NiRhAl2 (P3m1) was studied in DFT (PBEsol), where its (ρλ)_avg over directions equals 9.617 10⁻¹⁶ Ω m², its basal-plane ρλ equals 7.656 10⁻¹⁶ Ω m², its ρ × λ parallel to the c axis equals 19.72 10⁻¹⁶ Ω m², its Poisson's ratio from the Hill-averaged bulk and shear moduli equals 0.315, its polycrystalline longitudinal elastic wave velocity v_l equals 5.957 km s⁻¹ and its polycrystalline transverse sound velocity equals 3.098 km s⁻¹.

Within DFT (PBEsol), CuGaSe2 (copper gallium diselenide) (P6_3/mmc) is found to have a density of electronic states g(E) within roughly 0.2 eV on either side of the Fermi level of 0.086 states/eV per atom, a Hill shear modulus of 12.15 GPa, a VRH Young's modulus of 34.14 GPa, a stiffness matrix element C11 of 70.73 GPa, a stiffness matrix element C12 of 37.06 GPa and a stiffness matrix element C13 of 39.07 GPa.

Cu2Sc3Zn (P4/mmm) (+1% uniaxial strain along [110]) was studied in MACE-MPA-0 (machine-learned potential) (remark: without LO-TO splitting), where its maximum zone-center phonon frequency (no LO-TO splitting) equals 167 1/cm.

PtRu (P4/mmm) was studied in DFT (r2SCAN), where its cell length a equals 2.715 Å, its lattice constant c equals 3.893 Å, its theoretical density equals 17.13 g/cm³, its avg. NN distance r_NN equals 2.715 Å, its shortest Pt–neighbor distance in the first coordination shell equals 2.715 Å and its maximum distance from Pt to its first-shell neighbors equals 2.734 Å.

K3BiSe4 (Cmmm) was studied in rev-vdW-DF2 (remark: doubtful: it includes the strain energy of another functional's geometry), where its E_f equals -0.7 eV/atom.

Within DFT (PBEsol), Pt3Cu (I4/mmm) (on the lattice of Co3Cu) is found to have a density of electronic states g(E) within roughly 0.2 eV on either side of the Fermi level of 0.773 states/eV per atom and an avg. Fermi velocity v_F of 3.875 10⁵ m/s.

Experiment gives unstrained Mg2Si (Fm-3m) a highest zone-centre phonon of 266.9 cm⁻¹ (300 K, infrared-active TO mode). Within DFT (r2SCAN), Mg2Si (magnesium silicide) (Fm-3m) (+2% uniaxial strain along [111]) (remark: without LO-TO splitting) is found to have a maximum zone-center phonon frequency (no LO-TO splitting) of 288 1/cm.

BiGaPt2Zr2 (I-42d) was studied in r2SCAN+rVV10, where its average volume per atom equals 21 A^3/atom.

MnNiO6Pd (P312) was studied in hybrid DFT (HSE06), where its highest spin magnetic moment among all atomic sites equals 2.978 Bohr magnetons.

Within DFT (PBEsol), InS3Sb (P2_1/m) is found to have an average volume per atom of 24 A^3/atom.

InAl2PSb2 (P3m1) was studied in DFT-LDA, where its E_f equals -0.1 eV/atom.

AlBGaInP4 (Pm) (-2.4% uniaxial strain along [001]) was studied in DFT (PBEsol), where its lowest zone-center optical phonon frequency (negative if imaginary) equals 58.10 1/cm.

Within MACE-MPA-0 (machine-learned potential), Sc3HfZr2P6 (C2/m) is found to have a bulk modulus B of 110 GPa.

Within WC, VRh3 (P63/mmc) (remark: doubtful: it includes the strain energy of another functional's geometry) is found to have an E_f of -0.4 eV/atom.

AgPd5Se (P4/mmm) was studied in PET-OMat-S (machine-learned potential), where its Hill shear modulus equals 36.31 GPa, its VRH Young's modulus equals 99.68 GPa, its stiffness matrix element C11 equals 166.4 GPa, its stiffness matrix element C12 equals 111.7 GPa, its stiffness matrix element C13 equals 113.1 GPa and its stiffness matrix element C33 equals 165.1 GPa.

Within hybrid DFT (HSE06), Cd4Se2SnTe3 (R3m) is found to have a density of electronic states g(E) within roughly 0.2 eV on either side of the Fermi level of 0.119 states/eV per atom.

La6O4PbSn (Cmmm) was studied in DFT-LDA, where its density of electronic states g(E) within roughly 0.4 eV on either side of the Fermi level equals 0.473 states/eV per atom.

N4RuTa3 (P-3m1) was studied in DFT (PBEsol), where its theoretical density equals 13.98 g/cm³, its avg. NN distance r_NN equals 2.181 Å, its cell length a equals 2.919 Å, its lattice constant c equals 11.27 Å and its mean distance d_avg of the 6 nearest atoms from the Ta site equals 2.201 Å.

In experiments on unstrained LuTaO4 (P2/c), the volume is 11.92 Å³/atom (diffraction). Within r2SCAN+SOC, M-type LuTaO4 (C2/c) (-1.6% biaxial strain in the (001) plane) is found to have an average volume per atom of 12 A^3/atom.

Within hybrid DFT (HSE06), Mo3N4Ta (P-3m1) is found to have a calculated bandgap energy of 0.0 eV.

HgZnSSe (Pmm2) was studied in SCAN0, where its calculated minimum direct energy gap equals 1.850 eV.

Within AM05, B2PtRh (F222) is found to have a density of electronic states g(E) within roughly 0.4 eV on either side of the Fermi level of 0.480 states/eV per atom.

FePd7 (Fm-3m) was studied in DFT (r2SCAN), where its lowest zone-center optical phonon frequency (negative if imaginary) equals 58.92 1/cm.

NaHgSbTe4 (I-4) was studied in hybrid DFT (HSE06) (remark: doubtful), where its harmonic mean of the directional hole effective masses equals 0.736 m_e.

HfMoSe2Te2 (P-3m1) (on the lattice of HfZrSe2Te2) was studied in HISS, where its calculated minimum direct energy gap equals 0.788 eV.

Within DFT (r2SCAN), BeO (beryllium oxide) (P4_2/mnm) (+4.5% biaxial strain in the (110) plane) is found to have a strain energy per atom of 41.82 meV per atom and a half-trace of the in-plane stress tensor (compression negative) of 19.67 GPa.

Within hybrid DFT (HSE06), RhPt2Zn (Cmmm) (-3% biaxial strain in the (001) plane) is found to have a density of electronic states g(E) within roughly 0.2 eV on either side of the Fermi level of 0.558 states/eV per atom, an avg. Fermi velocity v_F of 6.039 10⁵ m/s, a strain energy per atom of 30.80 meV per atom and a half-trace of the in-plane stress tensor (compression negative) of -12.84 GPa.

ZrSn2S5Se (P3m1) was studied in rVV10, where its stiffness matrix element C13 equals 14.43 GPa, its stiffness matrix element C33 equals 35.83 GPa, its stiffness matrix element C44 equals 8.69 GPa and its Poisson's ratio from the Hill-averaged bulk and shear moduli equals 0.263.

Ag3Au2 (Immm) was studied in DFT-LDA, where its E_f equals -0.1 eV/atom.

Experiment gives unstrained SrZrO3 (Pnma) a volume of 13.79 Å³/atom (diffraction). orthorhombic perovskite strontium zirconate (Pnma) (+1% biaxial strain in the (001) plane) was studied in r2SCAN+D3(BJ)-ATM+SOC, where its average volume per atom equals 14 A^3/atom.

BiCa (P6_3/mmc) (-1.6% biaxial strain in the (0001) plane) was studied in r2SCAN+SOC, where its calculated bandgap energy equals 0.0 eV.

SnBr2 (tin(II) bromide) (C2/m) (-0.75% uniaxial strain along [100]) was studied in rVV10 (remark: without LO-TO splitting), where its maximum zone-center phonon frequency (no LO-TO splitting) equals 153 1/cm.